| Compound | Space group | lab value | Theory | Theoretical bandgap energy [eV] |
|---|---|---|---|---|
| Mg3CaSe4 | Pm | - | HSEsol | 3.39 |
| beryllium metaphosphate | P6/mcc | - | DD-r²SCANH | 11.50 |
| silver trifluoride | C2/c | - | DFT (r2SCAN) | 0.14 |
| ferruccite (sodium fluoroborate) | - | - | GW (G0W0@r²SCAN) | 14.02 |
| GaInZnS4 | P3m1 | - | HSEsol | 0.75 |
| HgRbCl3 | Pm-3m | - | hybrid DFT (HSE06) | 0.51 |
| Ba2BC2N2(CN) | Cm | - | DFT (r2SCAN) | 2.87 |
| Cr2F5 | C2/m | - | r²SCAN+U | 2.78 |
| BiCaNa | F-43m | - | hybrid DFT (HSE06) | 1.59 |
| VCd2BiO6 | Cmc21 | band gap 2.78 eV (powder, 295 K, diffuse reflectance) | hybrid DFT (HSE06) | 3.56 |
| Co2RbGeO6 | P312 | - | hybrid DFT (HSE06) | 2.92 |
| Ba3ZnS4 | I-43m | - | hybrid DFT (HSE06) | 3.22 |